L10 VIr (P4/mmm), -0.75% biaxial strain in the (001) plane
functional: PET-OMat-S (machine-learned potential)
remark: without LO-TO splitting
highest phonon wavenumber at q = 0 (without LO–TO splitting): 235 cm⁻¹

D022 TaAl3
functional: PBEsol
remark: without LO-TO splitting
highest phonon wavenumber at q = 0 (without LO–TO splitting): 360 cm⁻¹

BiSbO4 (P-4m2)
functional: SevenNet-0 (machine-learned potential)
remark: without LO-TO splitting
highest phonon wavenumber at q = 0 (without LO–TO splitting): 553 cm⁻¹
expt.: BiSbO4 (C2/c): highest zone-centre phonon 783 cm⁻¹ (powder, Raman)

ScGa2Al3N6 (P3m1)
functional: PBE
remark: doubtful
CBM effective mass: 1.04 m₀

Fe4SeTe3 (P4mm), ε_[100] = -3%, uniaxial
functional: PBE+D3(BJ)
net magnetic moment μ: 1.0 Bohr magnetons per atom

GaBP2 (P-3m1)
functional: PET-OMat-S (machine-learned potential)
remark: doubtful: it relaxed to a cell whose proportions differ from the given one's by over 8%
ΔHf: 0.3 eV/atom

Fe2PtPdNi4 (Pmmm), +2% biaxial strain parallel to (001)
functional: PBEsol
D(E) averaged from about 0.2 eV below to about 0.2 eV above EF: 0.822 states/eV per atom
spin polarization ratio near the Fermi energy: -62.23 %
maximum spin magnetic moment on a single atom: 3.005 Bohr magnetons
strain energy per atom: 7.727 meV/atom
mean biaxial stress (tension positive): 5.002 GPa

Mo3CrN4 (P-3m1), +0.8% uniaxial strain along [1-100]
functional: PBEsol
D(E) averaged from about 0.2 eV below to about 0.2 eV above EF: 0.567 states/eV per atom
strain energy per atom: 0.964 meV/atom
stress along the uniaxial loading direction (positive for tension): 4.046 GPa